{"formula": "KScSTe", "sg": "R3m, #160", "case": "-1.5% uniaxial deformation along [112̄0]", "xc": "GGA-PBE", "ΔE vs. the undeformed cell [meV atom⁻¹]": 1.284, "uniaxial stress (+ tensile, − compressive) [GPa]": -0.955}
{"formula": "δ-WN", "sg": "P-6m2", "case": "+3% biaxial strain in the (0001) plane, other dimensions held", "xc": "GGA-PBE", "mean nearest-neighbour (NN) spacing [angstrom]": 2.243, "d_min(W–first shell) [angstrom]": 2.243, "longest W–neighbour distance in the first coordination sphere [angstrom]": 2.243}
{"formula": "H12CuSnN2O6", "sg": "P-1", "case": "-3% biaxial strain in the (100) plane", "xc": "PBEsol+D3", "calculated bandgap energy [eV]": 0.61}
{"formula": "RuCoNi₂", "sg": "C2/m, #12", "xc": "LDA", "mean magnitude of the group velocity on the Fermi surface [10⁵ m/s]": 2.229}
{"formula": "PdSeS", "sg": "P2₁/c, #14", "case": "-2% uniaxial deformation along [001]", "xc": "rev-vdW-DF2", "remark": "doubtful", "ΔE vs. the undeformed cell [meV atom⁻¹]": 2.363}
{"formula": "tetragonal BaTiO3", "sg": "P4mm", "case": "+2.4% uniaxial strain along [001]", "experimental value": "unstrained BaTiO3 (P4mm): highest zone-centre phonon 519 cm⁻¹ (polycrystal, Raman)", "xc": "GGA-PBE", "remark": "without LO-TO splitting", "highest optical phonon frequency at Γ [1/cm]": 604}
{"formula": "Sc3InN4", "sg": "C2/m", "case": "-1.5% biaxial strain in the (001) plane", "xc": "LDA", "direction-averaged hole mass m_h (harmonic mean) [m₀]": 0.593}
{"formula": "CdPb₃STe₃", "sg": "Pmm2, #25", "xc": "PET-MAD-S 1.6 (machine-learned potential)", "frequency of the lowest Γ-point optical mode (negative values denote imaginary frequencies) [1/cm]": -27.79}
{"formula": "TaMoSe₄", "case": "atomically thin sheet, uniaxially strained in-plane by +3%, normal to a shortest lattice vector", "xc": "r²SCAN", "vacuum work function [eV]": 5.61}
{"formula": "ordered CdS₀.₇₅Se₀.₂₅", "sg": "P3m1, #156", "xc": "GGA-PBEsol", "bulk modulus [GPa]": 59}
{"formula": "MoReSTe₃", "sg": "P3m1, #156", "xc": "LDA", "density of states within about 0.2 eV of the Fermi energy [states/eV per atom]": 0.516}
{"formula": "ordered Ba₀.₅Sr₀.₅TiO₃", "sg": "Pm, #6", "case": "+1.5% uniaxial deformation along [100]", "xc": "revTPSS", "average electron effective mass [m₀]": 0.73}
{"formula": "BiGaSe2Te", "case": "sheet, on the lattice of BiSbSe2Te", "xc": "LDA", "remark": "doubtful", "CBM depth below vacuum [eV]": 5.79}
{"formula": "ordered AlTa₀.₅Nb₀.₅O₄", "sg": "Cm, #8", "case": "-3% uniaxial deformation along [010]", "xc": "GGA-PBEsol", "volume per atom [A^3/atom]": 11.6}
{"formula": "Sr2ZrTiO6", "sg": "P4/mcc", "case": "+1% biaxial strain in the (001) plane", "xc": "GGA-PBEsol", "volume per atom [A^3/atom]": 13.0}
{"formula": "ZnV₂O₆", "sg": "C2, #5", "experimental value": "volume 11.07 Å³/atom (diffraction)", "xc": "SevenNet-0 (machine-learned potential)", "volume per atom [A^3/atom]": 14.7}